Simulation summary

compound & symmetry & method & remark & E_form [eV per atom] & observed \\
\hline
IrGe & C2/m & RPA@r2SCAN & doubtful: it includes the strain energy of another functional's geometry & -0.19 & IrGe (Pnma): formation enthalpy -66.21 kJ/mol (direct synthesis calorimetry) \\